Simulation summary

Crystal  Space group  Case  Functional  Remark  Result  observed
V4MoHf  F-43m, No. 216  -  r2SCAN  -  mean density of states in a window of roughly ±0.2 eV centred on EF 1.593 states/eV per atom  -
Ag5Al  P4/mmm  at 3 GPa  MS-B86bl  -  volume 16.4 A^3/atom  -
CuAuSrSi2  I-4m2, No. 119  -0.8% uniaxial strain along [001]  r2SCAN  without LO-TO splitting  ω_max(Γ) 373 cm^-1  -
FeSc3O  Pm-3m, No. 221  -  PBEsol  -  elastic stiffness coefficient c44 65.16 GPa; largest atomic spin magnetic moment 2.186 μB; Hill-averaged Poisson ratio 0.295; longitudinal acoustic velocity (polycrystalline average) 6.328 km s⁻¹; aggregate shear-wave velocity VS 3.413 km s⁻¹; ΘD (elastic) 453.3 K  -
TaAl3  Pm-3m  -  r2SCAN+rVV10  -  mean density of states in a window of roughly ±0.2 eV centred on EF 0.498 states/eV per atom; average vF 6.067 10⁵ m/s; directionally averaged bare plasma frequency 6.320 eV; directionally averaged resistivity–mean free path product 8.775 10⁻¹⁶ Ω m²  -
CuAlS2  P-4m2  at 9 GPa  AM05  -  volume 16.9 A^3/atom  CuAlS2 (I-42d) at ambient pressure: volume = 18.57 Å³/atom (diffraction)
CuZnBa2  P4/mmm, No. 123  on the lattice of Ba2AuCu  rev-vdW-DF2  -  calculated bandgap energy 0.00 eV  -
Al2Cr3Ti  P4/mmm, No. 123  -  r2SCAN  doubtful  elastic stiffness coefficient c13 80.08 GPa; elastic stiffness coefficient c33 211.9 GPa; elastic stiffness coefficient c44 127.8 GPa; largest atomic spin magnetic moment 2.999 μB; Hill-averaged Poisson ratio 0.191; longitudinal acoustic velocity (polycrystalline average) 7.104 km s⁻¹  -
Cu2CdGeSe4  I-4  on the lattice of Cu2ZnGeSe4  HSE06  -  calculated smallest direct gap 1.165 eV  Cu2CdGeSe4 (I-42m): optical gap = 1.2 eV (taken as a direct gap, at 300 K, from a Tauc plot of absorption, on a single crystal)
CsRbO2Cl  Cm  -  LAK  doubtful: it includes the strain energy of another functional's geometry  ΔEf -1.41 eV per atom  -
La4N3  I4/mmm, No. 139  -  r2SCAN  -  mass per unit volume 6.719 g cm⁻³; mean nearest-neighbor separation 2.576 Å; cell parameter a 5.313 Å; cell length c 10.46 Å; La-site bond distance averaged over the first neighbor shell 2.633 Å  -
Al2S3  Cc, No. 9  -  LDA  -  volume 20.4 A^3/atom  -
Al2Se3  R-3, No. 148  -  LAK  -  calculated smallest direct gap 1.987 eV  Al2Se3 (wurtzite, P63mc): band gap = 3.1 eV (298 K)
NbIr7  Fm-3m  -  MACE-MPA-0 (machine-learned potential)  -  longitudinal acoustic velocity (polycrystalline average) 5.706 km s⁻¹; aggregate shear-wave velocity VS 3.128 km s⁻¹; ΘD (elastic) 423.1 K  -
AlIr2Sr2Si  P4mm, No. 99  -1.5% biaxial strain in the (001) plane  HSE06  without LO-TO splitting  ω_max(Γ) 380 cm^-1  -
LuSbI6  C2  +1% biaxial strain in the (001) plane  HSE06+D3(BJ)  without LO-TO splitting  ω_max(Γ) 164 cm^-1  -
VScF6  Fm-3m, No. 225  -  PBEsol  -  Hill-averaged Poisson ratio 0.309; longitudinal acoustic velocity (polycrystalline average) 7.632 km s⁻¹; aggregate shear-wave velocity VS 4.016 km s⁻¹; ΘD (elastic) 540.2 K  -
GaAlLu2N4  C2/m, No. 12  -  PBEsol  -  calculated bandgap energy 0.93 eV  -
SrCaCd2  Amm2  -  PET-OMat-S (machine-learned potential)  -  bulk modulus B0 21 GPa  -
SnHgCu2STe2Se  Cm, No. 8  -  PET-OMat-S (machine-learned potential)  -  bulk modulus B0 49 GPa  -
WRb3O3F3  R3, No. 146  -  mBJ  doubtful  effective mass of electrons 6.59 mₑ  -
CoNiZr4  I422, No. 97  -  PBEsol  -  lowest zone-center optical phonon frequency (negative if imaginary) 106.1 cm^-1  -
AgF  P6_3/mmc, No. 194  +2.4% biaxial strain in the (0001) plane, other dimensions held  PBEsol  -  mean density of states in a window of roughly ±0.2 eV centred on EF 0.382 states/eV per atom; average vF 1.298 10⁵ m/s; strain energy Es 6.403 meV per atom; mean in-plane stress σ∥ (positive = tensile) 2.941 GPa  -
Mg2SiO4  P-3m1, No. 164  +1.2% uniaxial strain along [11-20]  PBEsol  -  calculated smallest direct gap 4.648 eV  unstrained Mg2SiO4 (forsterite, Pnma): band gap = 8.8 eV